| formula | space group | theory | computed E_gap [eV] | measured |
|---|---|---|---|---|
| orthorhombic RbSrInO₃ | Cmcm, orthorhombic | r²SCAN | 2.7 | - |
| rhombohedral Y₅S₄ | R3̄m, rhombohedral | HSE06 | 0.0 | - |
| cubic Fr₂AgAlI₆ | Fm3̄m, cubic | HSE06 | 0.8 | - |
| tetragonal Ra₂Cr₂OSe₂F₂ | I4/mmm, tetragonal | HSE06 | 1.5 | - |
| cubic La₃Cu₃Sb₄ | I4̄3d, cubic | HSE06 | 0.5 | - |
| trigonal AgBiSe₂ | P3̄m1, trigonal | HSE06 | 0.8 | - |
| monoclinic VFeP | P2₁/m, monoclinic | r²SCAN | 0.0 | - |
| orthorhombic BaTi₆O₁₁ | Cmc2₁, orthorhombic | HSE06 | 1.2 | - |
| NiRh2S4 | Imma | HSE06 | 0.0 | - |
| monoclinic MnGa₂Br₆Cl₂ | C2/m, monoclinic | HSE06 | 4.2 | - |
| Am2ZrTiO6 | I4/m | HSE06 | 0.6 | - |
| trigonal LaAlTeO₆ | P3̄1c, trigonal | HSE06 | 5.6 | - |
| orthorhombic LiBa₂Al(CN₂)₄ | P2₁2₁2₁, orthorhombic | r²SCAN | 4.6 | - |
| PaCm4O10 | I4/mmm | HSE06 | 0.0 | - |
| tetragonal La₂Mn₂O₃Se₂ | I4/mmm, tetragonal | HSE06 | 2.5 | optical gap = 1.38 eV (powder, absorption onset) |
| C5H6MnN8 | Fdd2 | r2SCAN+rVV10 | 1.0 | - |